Within GLLB-SC, AlCu<sub>2</sub>InSe<sub>4</sub> (P-3m1) (uniaxial [11-20] strain of +1.5%) is found to have an effective mass of electrons of 0.16 m_0. Pb2SnSe2Te (Imm2) was studied in PET-MAD-S 1.6 (machine-learned potential), where its volume equals 30.8 Å³ per atom. Within r2SCAN, a 2D sheet of MoReSe<sub>4</sub> (both in-plane lattice constants changed by -1%) is found to have a computed band gap E<sub>g</sub> of 0.00 eV. FeNi (C2/m) ((100) biaxial strain, ε = -1.5%) was studied in LDA, where its magnetization M equals 1.61 μ_B/atom. Experiment gives unstrained FeNi (alloy, Fm-3m) a saturation moment per atom of 1.64 μB (magnetic induction). AlGaN<sub>4</sub>Sc<sub>2</sub> (Cm) was studied in PBE, where its enthalpy of formation equals -1.18 eV/atom. CoRu<sub>4</sub> (P-3m1) was studied in PBE, where its volume equals 13.3 Å³ per atom. Within r2SCAN+rVV10, BCNbV (R3m) is found to have a density of states N(E) averaged over approximately E<sub>F</sub> ± 0.2 eV of 0.458 states/eV per atom and an average Fermi velocity of 3.921 10⁵ m/s. indium phosphide (InP) (P6<sub>3</sub>mc) (at the lattice parameters of InAs) was studied in PBE+D3(BJ), where its elastic stiffness constant C<sub>44</sub> equals 24.26 GPa, its Poisson's ratio (Voigt–Reuss–Hill average) equals 0.182, its longitudinal wave speed c<sub>L</sub> in a polycrystal equals 4.187 km/s, its polycrystalline transverse sound velocity equals 2.610 km/s and its elastic Debye temperature θ<sub>D</sub> equals 280.0 K. As measured, unstrained InP (F-43m) has a Poisson's ratio of 0.36, a longitudinal speed of sound of 5.16 km/s and a transverse speed of sound of 3.08 km/s. As measured, unstrained InP (zincblende, F-43m) has a Debye temperature of 420 K (273 K, calorimetric). Within revPBE+D3(BJ), Ca<sub>3</sub>F<sub>8</sub>Zn (Cmmm) (remark: doubtful: it includes the strain energy of another functional's geometry) is found to have an enthalpy of formation of -3.46 eV/atom. Within PBEsol, Mn2FeNi3 (Pmmm) is found to have a density of states N(E) averaged over approximately E<sub>F</sub> ± 0.2 eV of 1.251 states/eV per atom, a spin polarization near the Fermi level of 33.25 % and a maximum local spin moment of 2.334 Bohr magnetons. Within PBEsol, AlC<sub>2</sub>GaW<sub>4</sub> (P-6m2) is found to have a volume of 13.1 Å³ per atom. Within PBE, Hf8O13 (R-3) (+1.6% biaxial strain in the (10-10) plane) (remark: doubtful) is found to have a hole effective mass (harmonic mean over directions) of 0.786 m_0 and an E<sub>strain</sub> of 4.780 meV/atom. smithsonite (ZnCO3) (R-3c) (-3% biaxial strain in the (10-10) plane) was studied in LDA, where its computed minimum vertical band gap equals 4.462 eV. Fe<sub>3</sub>GaP (Pm-3m) was studied in WC, where its magnetization M equals 1.05 μ_B/atom. Within LDA, a sheet of Bi2AsSb3Se4Te5 (-1.2% uniaxial strain along a shortest lattice vector) (remark: doubtful) is found to have a CBM depth below vacuum of 4.59 eV. Within LDA, Fe<sub>3</sub>Ni<sub>3</sub>Se<sub>8</sub> (C2/m) is found to have a magnetization M of 0.12 μ_B/atom. ordered Ge<sub>0.5</sub>Si<sub>4.5</sub>C (Cm) ((010) biaxial strain, ε = -1.5%) was studied in r2SCAN, where its cell length a equals 18.41 Å, its cell length b equals 3.620 Å, its lattice parameter c equals 6.192 Å, its ρ equals 2.981 g cm⁻³, its average nearest-neighbour interatomic distance equals 2.063 Å and its shortest center-to-vertex distance in the C coordination polyhedron equals 1.894 Å. BrPZn<sub>2</sub> (R-3m) was studied in MACE-MPA-0 (machine-learned potential), where its enthalpy of formation equals -0.29 eV/atom. Within PBE, ordered Ge<sub>0.75</sub>Si<sub>0.25</sub>O<sub>2</sub> (P2/m) (uniaxial [001] strain of -1.6%) is found to have a cell length a of 4.448 Å, a cell length b of 2.862 Å, a lattice parameter c of 8.718 Å, a ρ of 5.596 g cm⁻³, an average nearest-neighbour interatomic distance of 1.853 Å and a shortest center-to-vertex distance in the Ge coordination polyhedron of 1.876 Å. Within PBEsol, MoRu5 (Cm) is found to have a density of states N(E) averaged over approximately E<sub>F</sub> ± 0.2 eV of 0.841 states/eV per atom. Within PBE, NaGdGa6 (P4/mmm) (-4.5% biaxial strain in the (110) plane, other dimensions held) is found to have an average nearest-neighbour interatomic distance of 2.887 Å, a shortest center-to-vertex distance in the Ga coordination polyhedron of 2.882 Å and a longest Ga bond length in the first coordination shell of 3.038 Å. Within AM05, CuTi (Cmcm) (at the lattice parameters of CuZr) is found to have a density of states N(E) averaged over approximately E<sub>F</sub> ± 0.2 eV of 1.606 states/eV per atom. Mn<sub>8</sub>O<sub>13</sub>Tl (R-3) was studied in r2SCAN, where its magnetization M equals 1.41 μ_B/atom. Within rigid-ion Morse (force field), MgZn2O3 (Cc) (-1.5% uniaxial strain along [001]) is found to have an E<sub>strain</sub> of 0.766 meV/atom and a σ (uniaxial, tension positive) of -1.380 GPa.